Computed values

Mo2Co3Al (space group P63/mmc) / EAM (force field) / bulk modulus B_0: 160 GPa
Ti2Mo2CN (space group Imm2, No. 44), (100) plane strained biaxially by -3% / PET-MAD-S 1.6 (machine-learned potential) / energy difference ΔE with respect to the unstrained lattice: 28.57 meV per atom / average in-plane stress (σ_xx + σ_yy)/2 (tensile > 0): -12.96 GPa
cubic hafnium(IV) nitride (space group I-43d, No. 220), (110) plane strained biaxially by -3% / PBEsol / theoretical smallest direct gap: 0.956 eV; vs experiment: unstrained Hf3N4 (I-43d): band gap 1.8 eV (at an unstated temperature, by x-ray absorption and emission)
V3ReS6Se2 (space group Imm2, No. 44), at the lattice parameters of Ta3ReS6Se2 / HSE06+D3(BJ) / max. atomic spin moment m_s: 1.238 Bohr magnetons
Sb3Te4 (space group R-3m, No. 166), under 4.5 GPa / r2SCAN+rVV10 / electronic density of states near the Fermi level (within about 0.2 eV): 0.438 states/eV per atom
RhSbS (space group Pmn21, No. 31), at the lattice parameters of RhAsS / HSE06 / theoretical bandgap energy: 0.76 eV
C18H10Cl2O2S2 (space group P-1, No. 2) / vdW-DF-cx (remark: doubtful) / electron band mass: 6.26 m_0
CV2 (space group P-3m1, No. 164), (11-20) plane strained biaxially by +1% / LDA / electronic density of states near the Fermi level (within about 0.2 eV): 0.558 states/eV per atom / average electron speed at the Fermi level: 2.058 10⁵ m/s / energy difference ΔE with respect to the unstrained lattice: 3.284 meV per atom / average in-plane stress (σ_xx + σ_yy)/2 (tensile > 0): 5.091 GPa
BAl2P2As (space group P3m1, No. 156) / r2SCAN / c13: 44.07 GPa / c33: 245.6 GPa / c44: 48.19 GPa / isotropic Poisson ratio (VRH): 0.242 / H_V (empirical estimate): 9.148 GPa / polycrystalline P-wave velocity: 7.643 km/s
nickel monosilicide (NiSi) (space group C2, No. 5) / r2SCAN / electronic density of states near the Fermi level (within about 0.4 eV): 0.366 states/eV per atom / total-energy difference E − E(ordered Pmmn): 184.8 meV per atom
YLu2TaO7 (space group Cmcm, No. 63), at the lattice parameters of LaLu2TaO7 / r2SCAN (remark: doubtful) / electron band mass: 1.15 m_0
rhombohedral antimony telluride / optPBE-vdW (remark: doubtful: the gap is so narrow that the bands may be crossed or inverted) / theoretical smallest direct gap: 0.126 eV
Sc5Sb4S (space group Immm, No. 71) / r2SCAN / unit cell dimension a: 4.047 Å / unit-cell edge length b: 5.798 Å / c lattice constant: 20.46 Å / ρ: 5.145 g/cm^3 / average nearest-neighbor distance: 2.844 Å
Ti3Rh4Ni (space group P4/mmm) / LDA (remark: doubtful: the average over energy may be far from the value at the Fermi level itself, and can even change the other way) / electronic density of states near the Fermi level (within about 0.2 eV): 0.579 states/eV per atom
Hf5ZrO3 (space group R3) / MACE-MPA-0 (machine-learned potential) / atomic volume: 15.6 Å3/atom
HgPb2SnS4 (space group C2/m) / LC-ωPBE (remark: doubtful: the step to a band edge, which was taken from another method's bands, may not hold here) / theoretical bandgap energy: 4.25 eV